Ruddlesden-Popper Ba3Zr2S7 [I4/mmm, tetragonal], (001) in-plane biaxial strain of -1.6% by PET-MAD-S 1.6 (machine-learned potential) → E(ε) − E(0) 6.271 meV/atom, average in-plane stress (tensile positive) -2.415 GPa
BaAu2Se2 [I4/mmm, tetragonal] by LDA → frequency of the lowest Γ-point optical mode (negative values denote imaginary frequencies) -27.95 1/cm
NaSbF6 [Fm-3m, cubic], +0.8% axial strain in the [110] direction by PET-OMAD-S+D3(BJ) (machine-learned potential) → E(ε) − E(0) 0.045 meV/atom, axial stress under uniaxial loading (tensile positive) 0.107 GPa
WMoSe4 [P-6m2, hexagonal], (0001) in-plane biaxial strain of +1.6% by rev-vdW-DF2 → lattice strain perpendicular to the (0001) planes -0.742 %
Al2AsSb [P3m1, trigonal] by GW (G0W0 from PBE) → theoretical minimum vertical band gap 1.257 eV
Ge4SSe2Te [Pmm2] by WC (remark: without LO-TO splitting) → maximum zone-center phonon frequency (no LO-TO splitting) 227 1/cm
TaNb3 [Fm-3m, cubic], lattice fixed to that of TaW3 by PBEsol → average distance from each atom to its closest neighbor 2.755 Å, average Nb-site bond length (8 nearest neighbors) 2.755 Å
MgZnO2 [R-3m, rhombohedral], +1% axial strain in the [0001] direction by r2SCAN → frequency of the lowest Γ-point optical mode (negative values denote imaginary frequencies) 108.4 1/cm, ε_∞ (isotropic average) 3.769, polarization-averaged long-wavelength refractive index 1.942, birefringence n_∥ − n_⊥ relative to the optic axis -0.023
TaSi [P6_3/mmc, hexagonal], P = 4.5 GPa by optB88-vdW (remark: doubtful) → average Fermi velocity 3.801 10⁵ m/s
NiAgAl3 [P3m1] by PBEsol → ρ_calc 5.373 g/cm^3, average distance from each atom to its closest neighbor 2.473 Å, lattice constant a 4.166 Å, c lattice constant 5.089 Å, average Ag-site bond length (11 nearest neighbors) 2.695 Å
inverse spinel Fe3O4, +2.4% axial strain in the [111] direction by PBE (remark: not the ground state) → theoretical energy band gap 0.00 eV
InGa2N3 [P6_3mc, hexagonal] by GFN1-xTB (tight binding) → Voigt–Reuss–Hill shear modulus 42.13 GPa, E_Hill 109.4 GPa, elastic stiffness coefficient c11 147.7 GPa, elastic stiffness coefficient c12 61.17 GPa, elastic stiffness coefficient c13 54.21 GPa, elastic stiffness coefficient c33 182.8 GPa
PbSeO3, ultrathin sheet, isotropic in-plane strain of +0.75% by PBEsol → theoretical energy band gap 3.70 eV
GaAlN2 [P3m1, trigonal] by PBEsol → E_f -1.06 eV/atom
LiCa3MgB3N6 [R-3m, rhombohedral], (0001) in-plane biaxial strain of +3.6% by r2SCAN (remark: without LO-TO splitting) → maximum zone-center phonon frequency (no LO-TO splitting) 1748 1/cm
K2As2SnS6 [P-3, trigonal], -1.5% axial strain in the [11-20] direction by PET-OMat-S (machine-learned potential) → mean atomic volume 26.6 A^3/atom [measured: unstrained K2As2SnS6 (P-3): volume = 25.59 Å³/atom (293 K, diffraction)]
delafossite CuAlO2 [R-3m, rhombohedral], (0001) in-plane biaxial strain of -0.8% by WC → mean atomic volume 9.8 A^3/atom [measured: unstrained CuAlO2 (R-3m): volume = 10.04 Å³/atom (diffraction)]
MgZn2Se3 [P3m1, trigonal], P = 2 GPa by vdW-DF-cx → mean atomic volume 23.8 A^3/atom
PdPtAsI [P3m1, trigonal] by PBE → lattice constant a 3.880 Å, ρ_calc 9.594 g/cm^3, average distance from each atom to its closest neighbor 2.700 Å
Ti5Cr2N7 [C2/m, monoclinic], C2/m site ordering, fraction of unlike pairs = 38% by SevenNet-0 (machine-learned potential) → bulk modulus 236 GPa
Fe3Pt2Pd3 [P-4m2, tetragonal] by PET-OMat-S (machine-learned potential) → elastic stiffness coefficient c44 84.57 GPa
NaLaMoO5 [P4/nmm, tetragonal] by PBEsol → E_f -2.53 eV/atom
Co2GeSi [P21], -1% uniaxial strain along [001] by PBE → mean atomic volume 11.6 A^3/atom
Sr2ZrTiO6 [P4/mcc, tetragonal] by LAK → theoretical energy band gap 3.11 eV